Simulation summary

| formula | symmetry | system | expt. | functional | remark | result |
|---|---|---|---|---|---|---|
| CoO$_{2}$Sr | I-42d | - | - | r2SCAN+U | - | calculated minimum vertical gap between the valence and conduction bands 2.93 eV |
| Ni$_{4}$O$_{11}$Sm$_{4}$ | P-1 | - | - | r2SCAN+U | - | E$_{f}$ -2.51 eV atom⁻¹ |
| BiMgTl | Pnma | - | - | r2SCAN+rVV10 | - | formation energy with respect to competing phases -12 meV/atom |
| thallium gallium telluride | I4/mcm | - | band gap = 0.84 eV (thermal gap from electrical transport) | HSE06 with spin-orbit coupling | - | calculated band gap E$_{g}$ 0.70 eV |
| tungsten disilicide | Cmcm | - | WSi2 (I4/mmm): formation enthalpy = -22.2 kcal/mol (298 K, listed as formation energy) | PBE | - | E$_{f}$ 0.07 eV atom⁻¹ |
| Pd$_{4}$SbTe$_{7}$ | P3m1 | species: Te | - | vdW-DF-cx | - | tellurium release energy referenced to solid Te 0.24 eV per Te atom; weight loss as tellurium in the first decomposition step 8.9 % |
| CuLuTe$_{2}$ | P2$_{1}$/m | - | - | r2SCAN | - | E$_{f}$ -0.96 eV atom⁻¹ |
| Co$_{3}$Cu$_{4}$K$_{4}$S$_{8}$ | P1 | - | - | r2SCAN | - | average volume per atom 20.0 Å³ per atom |
| BaLi$_{2}$SiTe$_{4}$ | I-42m | - | - | PBE | - | average volume per atom 32.1 Å³ per atom |
| F$_{6}$HgPb | P2$_{1}$/m | - | - | PBEsol | - | calculated band gap E$_{g}$ 0.97 eV |
| B$_{4}$EuNi$_{2}$Ru$_{2}$ | P-4 | - | - | PBE | - | B$_{0}$ 197 GPa |
| Ca$_{2}$I$_{6}$Pb | R-3 | - | - | HSE06 | - | calculated band gap E$_{g}$ 4.24 eV |
| Ba$_{3}$Mg$_{3}$Sb$_{4}$ | I-43d | - | - | r2SCAN+rVV10 | - | E$_{f}$ -0.83 eV atom⁻¹ |
| O$_{3}$Rb$_{2}$Se$_{2}$ | P-3m1 | - | - | r2SCAN | - | average volume per atom 23.8 Å³ per atom |
| Mg$_{2}$SSe | I-42d | - | - | HSE06 | - | magnetic moment per atom 0.00 μB/atom |
| chlorine azide | Cmc2$_{1}$ | - | - | HSE06 | - | calculated minimum vertical gap between the valence and conduction bands 3.93 eV |
| TlTaO3 | I41md | - | - | r2SCAN | - | average volume per atom 15.1 Å³ per atom |
| Cr$_{2}$F$_{6}$Li | Cccm | - | - | r2SCAN+U | - | average volume per atom 12.9 Å³ per atom |
| LiPtY$_{2}$ | Fm-3m | - | - | r2SCAN | - | theoretical density 7.25 g cm⁻³; formation energy with respect to competing phases 46 meV/atom; cohesive energy per atom 4.58 eV atom⁻¹; electronic density of states at the Fermi level N(E$_{F}$) 0.79 per eV per atom |
| CdF$_{3}$Na | Pnma | - | - | r2SCAN | - | calculated band gap E$_{g}$ 4.00 eV |
| I$_{6}$MnW | R-3 | - | - | r2SCAN+U+rVV10 | the magnetic order is undecided | largest atom-resolved magnetic moment 4.58 μ_B; saturation magnetization 0.13 T; magnitude of the spin polarization at the Fermi level 92 %; energy gain of the FM state over the most stable alternative spin configuration -2.8 meV per magnetic atom |
| BeCoSi | Imm2 | without spin polarization | - | r2SCAN | - | B$_{0}$ 208 GPa |
| CaNa$_{2}$Se$_{2}$ | Pbcn | - | - | r2SCAN+rVV10 | - | theoretical density 2.88 g cm⁻³; formation energy with respect to competing phases 145 meV/atom; cohesive energy per atom 3.52 eV atom⁻¹ |
| CsRb2BiF6 | R3 | - | - | HSE06 | - | calculated minimum vertical gap between the valence and conduction bands 6.23 eV |
| BCaFeO$_{4}$ | Pm | - | - | r2SCAN | - | magnetic moment per atom 0.00 μB/atom |
| Fe5Se6 | Pmm2 | - | - | r2SCAN | - | magnetic moment per atom 0.00 μB/atom |
| Li$_{8}$SiSn | I4$_{1}$/a | - | - | r2SCAN | - | theoretical density 2.00 g cm⁻³; formation energy with respect to competing phases 26 meV/atom; cohesive energy per atom 2.35 eV atom⁻¹; electronic density of states at the Fermi level N(E$_{F}$) 0.13 per eV per atom |
| NaGeSbO5 | C2/c | - | volume = 12.21 Å³/atom (diffraction) | r2SCAN | - | average volume per atom 12.3 Å³ per atom |
| FeGaO3 | Pc | - | - | r2SCAN | - | average volume per atom 10.4 Å³ per atom |
| Cu6SnWS8 | P-4m2 | - | - | r2SCAN | - | magnetic moment per atom 0.00 μB/atom |
| alpha-LiGaO2 | R-3m | - | - | r2SCAN | - | E$_{f}$ -2.18 eV atom⁻¹ |
| AuMn$_{5}$Sn$_{2}$ | P4/mmm | - | - | r2SCAN | - | largest atom-resolved magnetic moment 4.09 μ_B; saturation magnetization 0.00 T; magnitude of the spin polarization at the Fermi level 0.0 %; energy gain of the FM state over the most stable alternative spin configuration -85 meV per magnetic atom |